DFT results

TM predicts that Ge1 Ir2 Zn1 in Fm-3m has an electronic density of states near the Fermi level (within about 0.2 eV) of 0.404 states/eV per atom.

HSE06 hybrid DFT gives CuMoO4 in P2/c a magnetic moment per atom of 0.17 Bohr magnetons per atom.

r2SCAN meta-GGA gives Li5AgSe4 in C2/m a density ρ of 3.432 g/cm³, an average nearest-neighbor distance of 2.529 Å, a lattice constant a of 6.025 Å, a b of 12.44 Å, a lattice constant c of 6.057 Å and a cell angle beta (conventional cell) of 102.3 °.

DD-RSH-CAM predicts that As4 Mg2 Si1 Sn1 in I-4 ((100) plane strained biaxially by +2%, remaining dimensions unchanged) has a calculated Eg of 1.51 eV.

DFT-LDA predicts that carbon dioxide (CO2) in R-3m has a conduction-band effective mass of 1.15 m₀.

r2SCAN meta-GGA predicts that Bi1 Ca2 Na1 O5 in Immm has a formation energy per atom of -2.06 eV per atom.

BEEF-vdW predicts that vacancy-ordered double perovskite rubidium hexabromopalladate(IV) has an atomic volume of 35.2 A^3/atom. Experimentally, Rb2PdBr6 (Fm-3m) has a volume of 27.94 Å³/atom (diffraction).

SevenNet-0 (machine-learned potential) gives Mg7 Zn1 in P-6m2 an atomic volume of 21.7 A^3/atom.

r2SCAN meta-GGA predicts that Ir2 Ni1 in C2/m has an electronic density of states near the Fermi level (within about 0.2 eV) of 1.051 states/eV per atom, a spin polarization near the Fermi level of -20.61 % and a maximum spin magnetic moment on a single atom of 0.710 μB.

PET-OMat-S (machine-learned potential) predicts that Ag1 Al2 Na1 Te4 in I-4 has a second-order elastic constant C44 of 13.41 GPa, a Poisson's ratio (Voigt–Reuss–Hill average) of 0.379, a longitudinal sound speed in the polycrystalline material of 3.189 km s⁻¹, a shear sound speed (polycrystalline) of 1.409 km s⁻¹ and a Debye temperature from elastic wave velocities of 147.3 K.

rev-vdW-DF2 predicts that S4 Te2 Ti3 in P-3m1 (biaxially strained by -2.25% in the (0001) plane) has an atomic volume of 20.7 A^3/atom.

SevenNet-0 (machine-learned potential) gives F12 Li2 Os1 Ru1 in C2 a minimum optical phonon frequency ω_min at the Γ point (imaginary modes negative) of 56.82 cm-1.

HSE06 hybrid DFT gives TiRhCoGe in R3m (+1.6% biaxial strain in the (0001) plane, other dimensions held) a magnetic moment per atom of 0.00 Bohr magnetons per atom.

r2SCAN meta-GGA predicts that Au1 Ba1 P1 in P-6m2 has an electronic density of states near the Fermi level (within about 0.2 eV) of 0.080 states/eV per atom.

HSE06 hybrid DFT gives Ca2 Ir1 Ni3 P4 in P-4m2 (at 8 gigapascals) a calculated Eg of 0.00 eV.

DFT (PBEsol) predicts that Ge2 Mo2 Ti1 in P4/mbm has an atomic volume of 15.2 A^3/atom.

r2SCAN meta-GGA predicts that Ti5VC6 in C2/m (on the lattice of Hf5VC6) has a reflectance R at λ = 589 nm of 53.35 %, a refractive index n (λ = 589 nm) of 4.068, a k at 589 nm of 3.033, a refractive index n (λ = 193 nm) of 1.365 and a k at 193 nm of 2.432.

DFT (PBEsol) predicts that Cd1 Ga3 Ni4 in R-3m has a formation energy per atom of -0.30 eV per atom.

AM05 predicts that Li8Hg in I4/mmm has a calculated Eg of 0.00 eV.

r2SCAN meta-GGA predicts that Mo2 Ta1 Te8 V1 in P3m1 has a spin polarization near the Fermi level of 13.46 % and a maximum spin magnetic moment on a single atom of 1.250 μB.

SevenNet-l3i5 (machine-learned potential) predicts that Mo3Al4 in I4/mmm has an arithmetic mean of the Voigt and Reuss shear moduli of 34.95 GPa, an isotropic Young's modulus in the Voigt–Reuss–Hill (VRH) scheme of 97.37 GPa, a second-order elastic constant C11 of 187.3 GPa, a second-order elastic constant C12 of 150.2 GPa, a second-order elastic constant C13 of 116.3 GPa and a second-order elastic constant C33 of 222.7 GPa.

r2SCAN meta-GGA gives Os1 S4 W3 in P-1 an atomic volume of 16.1 A^3/atom.

HSEsol gives F6 Mn1 Sn1 in P-1 a magnetic moment per atom of 0.00 Bohr magnetons per atom.

LDA (VWN) gives RePtSe2Te2 in P-3m1 an electronic density of states near the Fermi level (within about 0.2 eV) of 0.570 states/eV per atom, a spin polarization near the Fermi level of 44.12 % and a maximum spin magnetic moment on a single atom of 0.800 μB.

r2SCAN+rVV10 predicts that Ni5 Ti1 in P63/mmc has a formation energy per atom of -0.15 eV per atom.

RS-DDH predicts that Al1 As1 S1 Si1 in P3m1 ((0001) plane strained biaxially by +1%, remaining dimensions unchanged) has a calculated lowest direct bandgap of 2.652 eV and a 50th-percentile optical transition energy of 5.635 eV.

DFT (PBEsol) predicts that LiF2H in R-3m has a calculated Eg of 8.12 eV.

LAK predicts that Cu2SnP2 in P-3m1 has an electronic density of states near the Fermi level (within about 0.2 eV) of 0.411 states/eV per atom.

ADP (force field) gives Cu5 Ta1 in P-62m ([0001] axis strained uniaxially by +3%) (remark: doubtful: it relaxed to a cell whose proportions differ from the given one's by over 8%) a strain energy of 4.811 meV per atom and a longitudinal stress in uniaxial tension (+) or compression (−) of 3.621 GPa.

DFT (PBEsol) gives Ag1 As1 Ca1 in P-62m a bulk modulus B of 70 GPa.

rVV10 gives Br1 I5 Zr2 in Amm2 (same cell size and shape as Zr2I5Cl) (remark: doubtful: a control may not isolate what it is meant to, or may not be quite as described) a bulk modulus B of 18 GPa.

SevenNet-0 (machine-learned potential) gives Ti2Cu2WRu3 in P4mm a bulk modulus B of 212 GPa.